First-principles data

Compound & Symmetry & System & Functional & Remark & Result & measured \\
\hline
MoP & P-6m2 & -0.5% biaxial strain in the (0001) plane & PBE+D2 & - & volume 14.3 Å³ per atom & unstrained MoP (P-6m2): volume 14.35 Å³/atom (diffraction) \\
CuAu-ordered AlGaN$_{2}$ & - & - & PBE+D3(BJ) & doubtful: it includes the strain energy of another functional's geometry & energy relative to the Pmn21 structure 7.62 meV/atom & - \\
NbTiSr$_{2}$O$_{6}$ & P4/mmm & - & MACE-MPA-0 (machine-learned potential) & - & lowest optical phonon at the zone centre (negative if imaginary) 72.78 cm⁻¹ & - \\
PZT 50/50 & R3m & - & DFT-PBE & - & hole mass (harmonic mean over directions) 0.696 m_e & - \\
CdIr$_{4}$ & R$\bar{3}$m & - & vdW-DF & - & volume 15.9 Å³ per atom & - \\
δ-Al$_{3}$Pd$_{2}$ & - & +1.5% biaxial strain in the (11-20) plane & DFT-PBEsol & - & lattice constant a 4.235 Å; lattice constant c 5.241 Å; density 6.077 g/cm³; mean distance to the nearest neighbour 2.553 Å; shortest distance from Pd to its first shell of neighbours 2.549 Å; longest distance from Pd to its first shell of neighbours 2.962 Å & unstrained Al3Pd2 (P-3m1): a = 4.21, c = 5.15 Å, density 6.132 g/cm³ (X-ray) \\
rorisite (CaFCl) & P4/nmm & at 2.5 GPa & DFT-PBEsol & - & change in volume -3.708 % & - \\
Zr$_{3}$HfO$_{8}$ & P$\bar{4}$m2 & +1.6% uniaxial strain along [110] & DFT (r2SCAN) & - & lattice constant a 3.614 Å; lattice constant c 10.41 Å; density 7.089 g/cm³; mean distance to the nearest neighbour 2.076 Å; shortest distance from Zr to its first shell of neighbours 2.079 Å; longest distance from Zr to its first shell of neighbours 2.079 Å & - \\
DyMn$_{3}$CoB & P6/mmm, no. 191 & - & DFT-PBE & 4f levels left out & computed gap between filled and empty bands at the mesh's k-points, which can be wider than the band gap (0 if under 0.1 eV) 0.00 eV & - \\
ReSnSe$_{4}$ & P$\bar{6}$m2 & on the lattice of SnReS4 & DFT (LDA) & - & computed band gap 0.00 eV & - \\
CrK$_{3}$F$_{6}$ & Fm$\bar{3}$m & - & mBJ & - & largest spin moment on one atom 2.748 μB & - \\
Cs2TlMnF6 & Fm-3m & - & PET-OMat-S (machine-learned potential) & - & volume 20.4 Å³ per atom & - \\